Computed values

Formula, Space group, Case, Functional, Remark, Result, observed
trigonal FeCoNi, P3m1, -, PBE, -, total magnetic moment per atom 1.6 μB/atom, "Fe0.333Co0.333Ni0.333 (alloy, Fm-3m): saturation moment per atom = 1.702 μB (5 K, SQUID magnetometry)"
diaspore (AlHO2), Pnma, -, PBE, -, average volume per atom 8 A^3/atom, volume = 7.38 Å³/atom (diffraction)
tetragonal Na3V6N11, P4bm, "uniaxially strained by -3% along [100], zero transverse strain", r²SCAN, -, mean nearest-neighbour distance 1.890 Å; shortest N nearest-neighbour distance 1.752 Å; distance from nitrogen to the furthest atom in its first coordination sphere 1.860 Å, -
Mg2AsH, P4/mmm, -, PBEsol, -, average volume per atom 16 A^3/atom, -
CsScF4, I-4m2, on the lattice of CsGaF4, PBEsol, -, second-order elastic constant C44 14.83 GPa; Poisson's ratio (Voigt–Reuss–Hill average) 0.328, -
BiSBr, -, sheet, PBE, -, computed minimum direct band gap 1.970 eV, -
GaAlB2N4, Amm2, -1% uniaxial strain along [100], PBEsol, -, distance from gallium to the furthest atom in its first coordination sphere 1.885 Å; average lateral strain 0.167 %, -
trigonal Pt2Al3, P-3m1, under an applied pressure of 4 GPa, LDA, -, computed E_gap 0.0 eV, -
Ba2LaIrO6, R-3, -, revPBE, -, total magnetic moment per atom 0.2 μB/atom, -
wurtzite CdS, -, -, SevenNet-0+D3(BJ) (machine-learned potential), -, average volume per atom 25 A^3/atom, volume = 25.12 Å³/atom (diffraction)
rhombohedral Cs2VCl3Br3, R3m, under an applied pressure of 3 GPa, HSE06, -, total magnetic moment per atom 0.1 μB/atom, -
cubic Cs2SiF6, Fm-3m, "uniaxially strained by +2% along [111], zero transverse strain", r2SCAN+D3(BJ), -, "lowest optical phonon frequency at Γ (imaginary shown as negative) 64.52 1/cm; relative permittivity εr (electronic contribution, averaged over directions) 1.968; static refractive index n(0) averaged over directions 1.403; signed birefringence (nε − nω) 0.000", "unstrained Cs2SiF6 (cubic, Fm-3m): refractive index = 1.391 (at 589 nm)"
orthorhombic KNaTe, Pnma, -, PBEsol, -, average volume per atom 33 A^3/atom, volume = 33.78 Å³/atom (diffraction)
orthorhombic ordered Ge0.5Si0.5O2, Cmmm, "+3% biaxial strain in (001), no Poisson relaxation", WC, -, computed minimum direct band gap 2.282 eV, -
tetragonal CuScO2, P4/mmm, -, r²SCAN, -, density of states within about 0.2 eV of the Fermi energy 0.299 states/eV per atom; ⟨vF⟩ 5.225 10⁵ m/s, -
orthorhombic MnCoPdNi, Pmmm, -3% isotropic strain within the (100) plane, r²SCAN, -, total magnetic moment per atom 1.7 μB/atom, -
demicheleite-(I) (BiSI), -, "uniaxially strained by -4.5% along [100], zero transverse strain", r2SCAN+rVV10, -, energy relative to the unstrained structure 8.653 meV/atom; uniaxial stress σ (positive in tension) -2.067 GPa, -
cubic RbBr, Pm-3m, "[001], [110] shear strain component = +6.75%", PBE, -, energy relative to the unstrained structure 2.718 meV/atom; shearing stress 0.352 GPa, -
orthorhombic ordered Mg0.5Cd0.5SO4, Amm2, -, SevenNet-l3i5 (machine-learned potential), -, formation energy -1.6 eV atom⁻¹, -
tetragonal Li2CdSiTe4, I-4, "[100], [001] shear strain component = +2.25%", PW91, doubtful: it includes the strain energy of another functional's geometry, energy relative to the unstrained structure 0.740 meV/atom, -
monoclinic HfTi2NbN4, P2/m, under an applied pressure of 4 GPa, MACE-MPA-0 (machine-learned potential), -, average volume per atom 10 A^3/atom, -
monoclinic GdTaO4, P2/c, +4.5% isotropic strain within the (100) plane, PBEsol, -, unit-cell parameter a 4.987 Å; lattice constant b 5.723 Å; length of lattice vector c 5.576 Å; mass density 8.458 g/cm3; mean nearest-neighbour distance 1.999 Å; shortest O nearest-neighbour distance 1.882 Å, GdTaO4 (P2/c): a = 5.17 Å (on the paper's own axes)
trigonal Zr4Nb2C3N3, P-3m1, "ordered, space group P-3m1, 33% unlike pairs", WC, doubtful: it includes the strain energy of another functional's geometry, formation energy -1.4 eV atom⁻¹, -
NbS2, -, 2D slab, r²SCAN, -, vacuum work function 5.4 eV, -
SnGeSi2O8, C2, -3% biaxial strain in the (001) plane, rigid-ion Morse (force field), -, energy relative to the unstrained structure 1.232 meV/atom; mean in-plane stress (negative in compression) -0.218 GPa, -
orthorhombic HfNiSi2, Pmn21, -, rSCAN, -, density of states within about 0.2 eV of the Fermi energy 0.256 states/eV per atom, -
orthorhombic VWO4, Pmn21, -, PBE, -, formation energy -2.1 eV atom⁻¹, -
hexagonal TaWN2, P-6m2, -2.25% isotropic strain within the (10-10) plane, PBEsol, -, average volume per atom 10 A^3/atom, -
trigonal Al2GaP2As, P3m1, +3% isotropic strain within the (10-10) plane, PBEsol, -, computed minimum direct band gap 1.008 eV, -
rhombohedral SiC, R-3m, -1.6% [11-20] uniaxial strain, MEAM (force field), -, average volume per atom 10 A^3/atom, "unstrained SiC (24-layer polytype, R3m): volume = 10.37 Å³/atom (diffraction)"
monoclinic VSnS4, P2/m, -0.75% isotropic strain within the (100) plane, PBE+D3(BJ), not the ground state, density of states within about 0.4 eV of the Fermi energy 0.502 states/eV per atom; maximum local spin moment 0.803 Bohr magnetons; energy relative to the unstrained structure 0.935 meV/atom; mean in-plane stress (negative in compression) -1.127 GPa, -
wurtzite AlN, P63mc, -1.5% biaxial strain in the (0001) plane, HSE06@PBE, -, computed E_gap 5.7 eV, "unstrained AlN (2H, P63mc): band gap = 6.2 eV (direct)"